compound, space group, system, functional, computed smallest direct gap [eV], lab value
zinc-blende SiGe, -, -, rSCAN, 1.725, -
Sn3GeO4, I4mm, -, rev-vdW-DF2, 1.786, -
orthorhombic tin monosulfide, Pnma, -, HSEsol, 1.569, "smallest direct gap = 1.39 eV (alpha-SnS, orthorhombic Pnma, single crystal, 27 K, spectroscopic ellipsometry)"
InAlO3(11-20) surface, R3c, 7.7 Å slab, PBE+D3, 1.806, -
LuF3 (lutetium fluoride), P-3m1, "(10-10) slab, 6.7 Å slab", HSE06@PBE, 9.678, -
WO2F2 (tungsten difluoride dioxide), Cmcm, "2D sheet, 1 monolayer", LDA, 3.522, -
β-cristobalite SiO2, I-42d, "(110) surface, 8.8 Å film", PBE0@PBE, 6.445, "bulk SiO2 (P42/mnm): optical gap = 8.75 eV (single crystal, 290 K, optical absorption threshold)"
PbSe (lead selenide), Cmcm, -, HSE06@PBE, 1.171, "PbSe (rocksalt, Fm-3m): smallest direct gap = 0.29 eV (300 K, direct)"
Ruddlesden-Popper barium orthostannate(001) surface, I4/mmm, 13.3 Å slab, GGA-PBE, 2.322, -
Ga3Te2Se, C2/m, "sheet, 2 layers", MS2, 1.576, "Ga3Te2Se (alloy, C2/m): band gap = 1.78 eV (nanostructure, room-temperature photoluminescence)"
CsAuO, Cmcm, -, GGA-PBE, 1.647, -
Pt4S3Se4Te, Pm, "2D sheet, 1 monolayer", PBE+D3(BJ), 0.753, -
Sc3InAlN5(010) surface, Cm, 6.7 Å slab, GGA-PBEsol, 1.588, -
orthorhombic germanium monosulfide, Pnma, -, PBE0@PBE, 2.493, "smallest direct gap = 1.59 eV (single crystal, 295 K, photoreflectance)"
AgAlTe2, I-42d, "(110) surface, 13.2 Å film", GGA-PBEsol, 1.575, "bulk AgAlTe2 (chalcopyrite, I-42d): band gap = 2.35 eV"
AlAs (aluminum arsenide), -, "(110)-cut slab, slab thickness of about 14 Å", LDA, 1.373, -